Computed values

Crystal, Symmetry, System, Functional, Remark, Result, measured
HfSiO4 (hafnium orthosilicate), "I41/a, tetragonal", keeping the HfGeO4 lattice, DFT-PBEsol, -, lowest Γ-point phonon frequency excluding acoustic modes (imaginary reported as negative) 131.8 1/cm, -
ordered Hf0.25Ti0.75O2, "Immm, orthorhombic", uniaxial strain ∥ [010]: +2%, DFT-PBE, -, volume per atom 11.4 Å³/atom, -
AlFe2O4 spinel, "Fd-3m, cubic", strained +1.2% in shear between [001] and [110], DFT-PBEsol, -, mean nearest-neighbor separation 1.875 Å; shortest center-to-vertex distance in the Fe coordination polyhedron 2.067 Å; longest Fe bond length in the first coordination shell 2.073 Å, -
ordered In0.375Ga0.5Al0.125Se, "P3m1, trigonal", uniaxial strain ∥ [1-100]: -1%, PBE+D3(BJ), -, me* 0.11 m_e, -
Li2SbNbO6, "R-3, rhombohedral", uniaxial strain ∥ [0001]: +1.5%, DFT-PBEsol, without LO-TO splitting, top zone-centre optical mode 824 1/cm, -
GeBi3SbSe7, P3m1, -, PBE0@PBE, "doubtful: the step to a band edge, which was taken from another method's bands, may not hold here", calculated Eg^dir 0.870 eV, -
CaZn2P2, P-3m1, "+2% biaxial strain in the (0001) plane, other dimensions held", DFT-PBEsol, -, directionally averaged hole effective mass (harmonic mean) 0.253 m_e; total energy per atom referenced to zero strain 8.389 meV/atom; mean in-plane stress (negative in compression) 3.652 GPa, -
h-ScN, P63/mmc, -, DFT-PBE, doubtful, static dielectric constant κ 34.9, "ScN (Fm-3m): static permittivity = 29.5 (film, spectroscopic ellipsometry)"
TiHfSnBaO6, "F-43m, cubic", -, LAK, -, directionally averaged hole effective mass (harmonic mean) 0.869 m_e, -
HfGeO4, Cmmm, -, MACE-MPA-0 (machine-learned potential), without LO-TO splitting, top zone-centre optical mode 763 1/cm, -
GeSb2S4, R3m, at 3 GPa, r²SCAN+rVV10, without LO-TO splitting, top zone-centre optical mode 309 1/cm, -
C, -, "sheet, -0.5% uniaxial strain in its plane, at right angles to a shortest lattice vector", PW91, -, lowest Γ-point phonon frequency excluding acoustic modes (imaginary reported as negative) 813.9 1/cm, -
AlInO3, "P63/mmc, hexagonal", -, DFT-PBE, -, volume per atom 11.3 Å³/atom, -
Cd6S3Se2Te, "Cm, monoclinic", -, DFT (LDA), doubtful: the gap is so narrow that the bands may be inverted, directionally averaged hole effective mass (harmonic mean) 0.151 m_e, -
L12 Ni3Mn, -, +0.5% (111) biaxial strain, PET-OMat-S (machine-learned potential), -, total energy per atom referenced to zero strain 0.671 meV/atom; mean in-plane stress (negative in compression) 1.896 GPa, -
MoSnS4, "P-6m2, hexagonal", -, GW (G0W0@LDA), -, calculated E_gap 0.43 eV, -
Ta2NbN3, P-62c, -, PET-OMat-S (machine-learned potential), -, bulk modulus B0 303 GPa, -
Ni, Im-3m, at 10 GPa, DFT (LDA), -, volume per atom 9.7 Å³/atom, "Ni (Fm-3m) at ambient pressure: volume = 10.94 Å³/atom (293 K, diffraction)"
ordered AlSb0.75As0.25, "P-43m, cubic", -, DFT-PBE, -, bulk modulus B0 53 GPa, -
Au, Fm-3m, -, DFT-PBEsol, -, volume per atom 17.1 Å³/atom, volume = 16.96 Å³/atom (diffraction)
Al2InLa2Sb, "Imm2, orthorhombic", -1% (001) biaxial strain, PET-OMat-S (machine-learned potential), -, volume per atom 26.9 Å³/atom, -
ordered MoReS3.5Se0.5, "P3m1, trigonal", -, DFT (LDA), doubtful: it includes the strain energy of another functional's geometry, enthalpy of formation -0.88 eV per atom, -
HfGeTi2O8, "P2, monoclinic", -, CHGNet 0.3.0+D3(BJ) (machine-learned potential), -, volume per atom 11.9 Å³/atom, -
NiRu5Ge3Si3, "Imm2, orthorhombic", -, SevenNet-l3i5 (machine-learned potential), without LO-TO splitting, top zone-centre optical mode 286 1/cm, -